Computed values

At the r²SCAN+rVV10 level, Ge2SnS3Se3 [P3m1] shows a cell volume per atom of 22 Å^3/atom.
According to SevenNet-l3i5 (machine-learned potential), LuZrSbO6 [P312] has a single-crystal elastic constant C44 of 77.56 GPa, a ν (Hill average) of 0.294, a vL (polycrystal) of 5.957 km/s, a shear sound speed (polycrystalline) of 3.215 km/s and a θD from elastic constants of 451.9 K.
At the rev-vdW-DF2 level, RuPtP [F-43m] (-0.5% biaxial strain in the (110) plane) shows a DOS within ~0.2 eV of EF of 0.345 states/eV per atom and an avg. Fermi velocity vF of 8.390 10⁵ m/s.
At the GGA-PBEsol level, ordered Rb₀.₅K₂.₅P [P3m1] shows a bulk modulus B of 15 GPa.
At the GFN1-xTB (tight binding) level, In₄GaAlN₆ [P3] (+3% shear strain between [11-20] and [1-100]) shows a strain energy per atom of 1.385 meV atom⁻¹ and a shearing stress of 1.055 GPa.
At the GGA-PBEsol level, CaYLi2Pb2 [P-3m1] shows a formation energy from the elements of -0.5 eV atom⁻¹.
At the HISS level, Au₅Zn₄Ge [P4/mmm] shows a cell volume per atom of 16 Å^3/atom.
At the HSE level, Mo₃InO₉ [P6mm] (+3.6% uniaxial strain along [0001]) shows a net spin moment of 0.1 μB per atom.
According to r²SCAN+D3(BJ), sulfuric anhydride (SO₃) [P2₁/c] (+6.75% shear strain between [001] and [010]) has a CBM effective mass of 0.79 mₑ.
According to GGA-PBEsol, ZrPt₂In₅ [I4/mmm] (on the lattice of ZrNi2In5) has a computed bandgap energy of 0.0 eV.
At the GGA-PBEsol level, Ta₃WCo₈ [R3m] (spins ferromagnetic) shows a cell volume per atom of 12 Å^3/atom.
Experiment gives unstrained MgTa2O6 (P42/mnm) a band gap of 4.28 eV (absorption edge in optical transmission). At the HSE level, trirutile magnesium tantalate (-1.5% biaxial strain in the (001) plane) shows a computed bandgap energy of 4.5 eV.